Calculated properties

With PET-OMAD-S (machine-learned potential), we obtain for Al1 La1 N4 Sc2 in R3m a volume of 11.9 Å³ per atom. Calculations on Mo1 Ni2 Ru1 in C2/m with r2SCAN meta-GGA yield a volume of 12.4 Å³ per atom. With HSE06 hybrid DFT, we obtain for Ga3 Hf2 Ni1 in R3̄m a volume of 15.9 Å³ per atom. With DFT (PBEsol), we obtain for α-AlAsO₄ (ε_biax = +1.5% in the (0001) plane) a volume of 14.2 Å³ per atom. As measured, unstrained AlAsO4 (P3121) has a volume of 13.61 Å³/atom (173 K, diffraction).